Simulation summary

- Na₆O₂S (P-31m): DFT (r2SCAN) static relative permittivity 7.2
- Ba₂SnO₄ (Pbam): DFT-PBEsol static relative permittivity 15.8
- Rb₃KNa₄S₄ (I4mm): DFT-PBEsol static relative permittivity 8.9
- NaYO₂ (P6₃/mmc), uniaxially strained by +2% along [11-20]: DFT (LDA) static relative permittivity 14.4
- LaAsO₄ (I4₁/a): DFT (r2SCAN) static relative permittivity 14.5
- Mg₂Zn₂SSe₃ (P3m1), uniaxially strained by -1% along [11-20]: DFT (r2SCAN) static relative permittivity 8.1
- LiSr₂AgO₄ (P4/mmm): r2SCAN+D4 (remark: doubtful) static relative permittivity 13.2
- AlGa3S4Te2 (Cm): DFT (r2SCAN) static relative permittivity 8.2
- RbKO (F-43m): DFT-PBEsol static relative permittivity 9.5
- InGaAl3P5 (Imm2), +1% biaxial strain in the (001) plane: DFT-PBEsol static relative permittivity 11.7
- zircon-type LuVO₄, +2.4% uniaxial deformation along [001], cell otherwise fixed: DFT-PBEsol static relative permittivity 13.9
- Cs2OsO2F4 (C2/m): DFT-PBEsol (remark: doubtful) static relative permittivity 8.6
- chalcopyrite CuAlSe₂, +1% isotropic strain within the (100) plane: DFT (r2SCAN) static relative permittivity 8.9 [measured: unstrained CuAlSe2 (I-42d): static permittivity 8.28 (in the basal plane, polarised infrared reflectivity)]
- BaZnO₂ (P3₁21), -3.6% uniaxial deformation along [0001], cell otherwise fixed: DFT (r2SCAN) static relative permittivity 12.3
- LaLuSe₃ (Pnma): DFT-PBEsol static relative permittivity 21.1
- SrAs₂Se₄ (P1): DFT-PBEsol (remark: doubtful) static relative permittivity 20.6